First-principles data

formula  space group  case  experiment  method  remark  result
CHf2N  Pmm2  -  -  r2SCAN  -  a 4.572 Å; unit cell dimension b 4.575 Å; c-axis length 9.146 Å; density ρ 13.30 g/cm3; mean distance to the closest neighbouring atom 2.265 Å
B8HfNb4Ta  C2/m  +2.25% equibiaxial strain in (001), other strain components zero  -  r2SCAN  -  mean distance to the closest neighbouring atom 2.107 Å; smallest first-neighbour distance of tantalum 2.472 Å; longest Ta bond length in the first coordination shell 2.536 Å
Cd2SSe2Sn2Te  Cm  -  -  rev-vdW-DF2  -  E_f -0.40 eV/atom
potassium oxopentachloromolybdate(V) (K2MoOCl5)  I4mm  uniaxially strained by -3% along [100], zero transverse strain  -  r2SCAN  -  hole conductivity effective mass (directional harmonic mean) 2.022 m₀; maximum local spin moment 0.876 Bohr magnetons; elastic strain energy 2.709 meV atom⁻¹; uniaxial stress (tension positive) -1.020 GPa
A15 PdV3  -  +1.2% [110]/[001] shear strain  unstrained PdV3 (A15, Pm-3n): band gap = 0 eV (a metal, no gap)  HSE06  -  calculated band gap E_g 0.00 eV
As2Ba2Cd  Ibam  +3% [001]/[010] shear strain  -  MACE-MPA-0 (machine-learned potential)  -  elastic strain energy 1.127 meV atom⁻¹; shear stress 0.362 GPa
Al7As4Sb3  R3  uniaxial strain ε = +1.6% along [0001]  -  MACE-MPA-0 (machine-learned potential)  -  cell volume per atom 26.0 Å^3/atom
CdMnNi6  P-6m2  -  -  PET-OMat-S (machine-learned potential)  without LO-TO splitting  ω_max(Γ) 275 cm^-1
Lu2O  P-3m1  -  -  BLYP  -  N(E) within ~0.2 eV of E_F 1.052 states/eV per atom; mean Fermi velocity ⟨v_F⟩ 2.841 10⁵ m/s
Ag2AlTi  Fm-3m  -  -  LDA  -  elastic constant C44 85.90 GPa; ν_H 0.390
Mo3Se8W  P-6m2  -3% equibiaxial strain in (0001), other strain components zero  -  GFN1-xTB (tight binding)  doubtful: it relaxed to a cell whose proportions differ from the given one's by over 8%  hole conductivity effective mass (directional harmonic mean) 1.102 m₀; elastic strain energy 19.54 meV atom⁻¹; direction-averaged in-plane stress σ_ip (positive for tension) -5.595 GPa
KNi2Se2  I4/mmm  -  -  LDA  -  E_f -0.52 eV/atom
Cr4FeIr4  Imm2  -  -  r2SCAN  -  a 3.658 Å; unit cell dimension b 7.834 Å; c-axis length 7.922 Å; density ρ 15.11 g/cm3; mean distance to the closest neighbouring atom 2.553 Å
CdO4U  R-3m  (0001) in-plane biaxial strain of +1.5%  -  MACE-MPA-0+D3(BJ) (machine-learned potential)  -  elastic strain energy 3.428 meV atom⁻¹; direction-averaged in-plane stress σ_ip (positive for tension) 2.800 GPa
AlNaO4Si  I-4  -  AlNaO4Si (P32): volume = 13.44 Å³/atom (300 K, diffraction)  SevenNet-l3i5 (machine-learned potential)  -  cell volume per atom 13.8 Å^3/atom
BaCuS3Sc  Cmcm  -  band gap = 2.06 eV (powder, diffuse reflection spectroscopy)  HSE06  -  calculated band gap E_g 1.80 eV
GeSi2  P-3m1  -  -  HSE06  -  calculated band gap E_g 0.73 eV
AgCd2GaSe4  Cm  (010) in-plane biaxial strain of -1%  unstrained AgCd2GaSe4 (orthorhombic wurtzite superstructure): density = 5.763 g/cm³ (calculated from lattice parameters)  r2SCAN  -  a 15.29 Å; unit cell dimension b 4.244 Å; c-axis length 7.335 Å; density ρ 5.581 g/cm3; mean distance to the closest neighbouring atom 2.506 Å; smallest first-neighbour distance of gallium 2.367 Å
magnesium orthogermanate (Mg2GeO4)  Imma  -  Mg2GeO4 (spinel, Fd-3m): optical gap = 5.1 eV (film, spectroscopic ellipsometry)  WC  -  calculated band gap E_g 3.18 eV
AgIn9Ni5  P31m  (0001) in-plane biaxial strain of -1%  -  SOGGA  -  N(E) within ~0.4 eV of E_F 0.299 states/eV per atom
Pb2LaTaO6  R-3  -  -  r2SCAN  -  bulk modulus B 104 GPa
Sr2BiTaO6  Amm2  -  -  PBEsol  doubtful  conduction-band effective mass 1.60 m₀
wurtzite-stannite CdCu2Se4Si  -  -  -  r2SCAN+D4  -  strong-absorption onset (α = 10 μm⁻¹) 2.413 eV; spectral reflectance at 589 nm 27.86 %; index of refraction at 589 nm 3.211; Im(ñ) at 589 nm 0.268; index of refraction at 193 nm 2.216; Im(ñ) at 193 nm 1.825
C4H6N4O4  R-3  -  volume = 9.41 Å³/atom (293 K, diffraction)  HSE06+D3(BJ)  -  cell volume per atom 9.3 Å^3/atom
La4P2SbTe  P2/m  -  -  PBEsol  -  minimum optical phonon frequency ω_min at the Γ point (imaginary modes negative) 71.58 cm^-1
NaZrPO5  C2/c  +3.6% biaxial strain in the (001) plane  -  BLYP  doubtful  hole conductivity effective mass (directional harmonic mean) 0.928 m₀
CoNb2  P-3m1  (0001) in-plane biaxial strain of -1%  -  PBEsol  -  lattice strain perpendicular to the (0001) planes 1.080 %
AlFeMnRu  F-43m  -  -  optPBE-vdW  not the ground state  bulk modulus B 192 GPa
CoLaPdSb2  P4/nmm  -  -  r2SCAN  -  N(E) within ~0.2 eV of E_F 0.407 states/eV per atom
Ge3SeSnTe3  R3m  -  -  PBEsol  without LO-TO splitting  ω_max(Γ) 172 cm^-1
CuPPtS2  Cmc21  -  -  MACE-MPA-0 (machine-learned potential)  -  E_f -0.45 eV/atom
HgLiRbSe2  I-4m2  -  -  RPA@r2SCAN  doubtful: it includes the strain energy of another functional's geometry  E_f -1.02 eV/atom